crystal	symmetry	lab value	theory	bulk elastic modulus [GPa]
ScAsO4	Cmcm, No. 63	-	r2SCAN meta-GGA	87
TiHfSc4N6	C2/m, No. 12	-	r2SCAN meta-GGA	235
Be2Ni3Si2	R-3m, No. 166	-	r2SCAN meta-GGA	184
BeGa2Se4	I-4	-	r2SCAN+rVV10	54
Mo2TaS6	Cmcm, No. 63	-	r2SCAN meta-GGA	44
Fe2MgAs2	P2/c, No. 13	-	r2SCAN meta-GGA	75
SnIn2CdP4	I-4, No. 82	-	r2SCAN meta-GGA	67
SnHgCs2Se4	I-42m, No. 121	-	r2SCAN+rVV10	23
InNd2N3	Pnma, No. 62	-	r2SCAN meta-GGA	139
IrP2	Fdd2, No. 43	-	r2SCAN meta-GGA	208
ScV2MoC3H	C2/m, No. 12	-	r2SCAN meta-GGA	185
GaLiGe2P4	I-42m, No. 121	-	r2SCAN+rVV10	73
PdCdAs	F-43m	-	r2SCAN meta-GGA	103
Hg2Sc2O	Fd-3m, No. 227	-	DFT (PBEsol)	89
BeZn3Si2O8	C2, No. 5	-	r2SCAN meta-GGA	160
MnV5Cl12	P-3m1	-	r2SCAN+U+rVV10	25
CuMn	P4/nmm, No. 129	-	r2SCAN meta-GGA	114
Sc2GeSe4	R-3m	-	r2SCAN+rVV10	40
GaLiGeSi4As2	R3m, No. 160	-	r2SCAN+rVV10	62
SiPS	Pbam, No. 55	-	r2SCAN meta-GGA	40
LaN	I4mm, No. 107	LaN (Fm-3m): bulk modulus = 135.5 GPa (powder, high-pressure XRD)	r2SCAN meta-GGA	119
WAl2CN2	R3m, No. 160	-	r2SCAN meta-GGA	251
TaV3O10	Pc	-	r2SCAN+U	128
ZrHfO3S	P21/c, No. 14	-	r2SCAN meta-GGA	158
LaTaO4	P21/c	-	r2SCAN meta-GGA	136
VTiB2	Amm2, No. 38	-	DFT (PBEsol)	250
Ni2SnAs	Pmmn	-	r2SCAN meta-GGA	138
(NH4)2K10NaZn6RhF28	P1	-	r2SCAN+rVV10	58
Lu2Hf2N3	C2/m	-	r2SCAN meta-GGA	179
CuLaO3	P21/c, No. 14	-	r2SCAN+U	92
LaYTi2O5S2	P4/nmm	-	r2SCAN meta-GGA	131
VNbTe2Cl6O2F8	Cm, No. 8	-	r2SCAN+rVV10	22